Calculated properties

## GeSb2SeTe3 (Imm2)
PET-OMAD-S (machine-learned potential) results
remark: without LO-TO splitting
ω_max(Γ): 171 cm^-1

## Ga3AlN4 (P-43m)
LDA results
theoretical direct gap Eg,dir: 2.495 eV
experiment: Ga3AlN4 (alloy, P63mc): band gap = 3.95 eV (film, 106 nm, 300 K, spectroscopic ellipsometry)